- Ba2Zn2Ge [C2/c]: r2SCAN crystal density 5.484 g/cc, ⟨dNN⟩ 2.911 Å, unit-cell parameter b 6.204 Å, unit-cell edge length c 8.311 Å, lattice angle β of the conventional cell 102.3 degrees
- Si3CGe2 [No. 115]: r²SCAN+D3(BJ) density of states within about 0.4 eV of the Fermi energy 0.072 states/eV per atom
- SnGeSi4N8 [No. 6]: MACE-MPA-0 (machine-learned potential) E_form -0.69 eV/atom
- CrRu2MgZn [Pmmn], +2.25% biaxial strain in the (100) plane, other dimensions held: HSE06 calculated bandgap 0.00 eV
- Co5NiCu [I4mm]: BEEF-vdW magnetic moment 1.23 μB/atom
- CaNiO2 [No. 123]: rMS-RPBEl magnetic moment 0.05 μB/atom
- HfAlGe [Cmcm]: HSE06 calculated bandgap 0.00 eV
- GeO2 [No. 14], at the lattice parameters of TiO2: HSE06 calculated minimum direct band gap 3.055 eV; vs experiment: unstrained GeO2 (rutile, P42/mnm): band gap = 4.68 eV (10 K, optical absorption)
- NiSbSe4 [No. 12], under an applied pressure of 0.5 GPa: r²SCAN+rVV10 lattice constant a 11.60 Å, unit-cell parameter b 3.677 Å, unit-cell edge length c 6.324 Å, crystal density 6.218 g/cc, ⟨dNN⟩ 2.470 Å, minimum first-shell distance around Se 2.413 Å
- CoNi4Cu3 [No. 10], (001) plane strained biaxially by +2%, remaining dimensions unchanged: PBEsol density of states within about 0.2 eV of the Fermi energy 1.168 states/eV per atom, spin polarization near EF -61.67 %, largest single-site spin moment (m_max) 1.781 μB, E_strained − E_unstrained 12.33 meV/atom, average in-plane stress (tensile positive) 8.727 GPa
- Co2PtNi3 [No. 166]: EAM (force field) cell volume per atom 11.3 Å3/atom
- WAlO4 [No. 12]: r2SCAN cell volume per atom 9.9 Å3/atom; vs experiment: volume = 9.78 Å³/atom (diffraction)
- BaTi2GaO6 [No. 8]: PBEsol magnetic moment 0.07 μB/atom
- Pb2ScBiSn2O9 [No. 65]: LDA (remark: doubtful: it includes the strain energy of another functional's geometry) E_form -1.94 eV/atom
- PtNiF2 [No. 166]: r²SCAN+rVV10 density of states within about 0.2 eV of the Fermi energy 0.505 states/eV per atom, mean magnitude of the group velocity on the Fermi surface 3.617 10⁵ m/s, spin polarization near EF 1.89 %, largest single-site spin moment (m_max) 1.694 μB
- Ag2TeCl6 [No. 148]: r²SCAN+D3(BJ) lattice constant a 6.755 Å, unit-cell edge length c 17.05 Å, crystal density 4.112 g/cc, ⟨dNN⟩ 2.580 Å, minimum first-shell distance around Cl 2.561 Å, maximum first-shell bond length around chlorine 2.916 Å
- PdNiSn2 [No. 99], +1.5% isotropic strain within the (001) plane: HSE06 calculated bandgap 0.00 eV
- W4GaTe4Se4 [No. 216]: SevenNet-0 (machine-learned potential) K0 77 GPa
- Ni4SnSb [No. 99]: PBEsol+SOC density of states within about 0.2 eV of the Fermi energy 0.698 states/eV per atom
- MoAs2 [No. 12], +2.4% isotropic strain within the (001) plane: LDA calculated bandgap 0.00 eV; vs experiment: unstrained MoAs2 (C2/m): band gap = 0 eV (a metal, no gap)
- ReSnTeS2Se [No. 8], +1.5% isotropic strain within the (010) plane: PET-OMAD-S (machine-learned potential) cell volume per atom 24.2 Å3/atom
- WNb [No. 166]: AM05 density of states within about 0.2 eV of the Fermi energy 1.175 states/eV per atom, mean magnitude of the group velocity on the Fermi surface 4.857 10⁵ m/s
- Au12In3Sn [P4/mmm]: WC density of states within about 0.4 eV of the Fermi energy 0.350 states/eV per atom
- InBiS2 [No. 166]: LDA calculated bandgap 0.00 eV
- Nb7Pb [No. 139]: AM05 cell volume per atom 18.2 Å3/atom
- Ag3Au3Sn2 [No. 160]: r2SCAN density of states within about 0.2 eV of the Fermi energy 0.230 states/eV per atom
- LiCrS2 [No. 12], under an applied pressure of 1.5 GPa: mBJ magnetic moment 0.00 μB/atom
- C2H4N2S2 [P21/c], at 4 GPa: rVV10 (remark: doubtful) me* 2.04 mₑ
- CCl3F3Pb [No. 12]: HSE06+D3 calculated minimum direct band gap 3.928 eV
- Ca4Mg2As2BiSb [No. 8]: mBEEF (remark: doubtful: it includes the strain energy of another functional's geometry) E_form -1.02 eV/atom
- C12H8AgN5O3 [C2]: r²SCAN+D3(BJ) lattice constant a 27.13 Å, unit-cell parameter b 6.402 Å, unit-cell edge length c 3.566 Å, crystal density 2.032 g/cc, ⟨dNN⟩ 1.193 Å, lattice angle β of the conventional cell 93.69 degrees
- NiPt2Cu3 [No. 47]: HSE06 (remark: doubtful) cell volume per atom 13.1 Å3/atom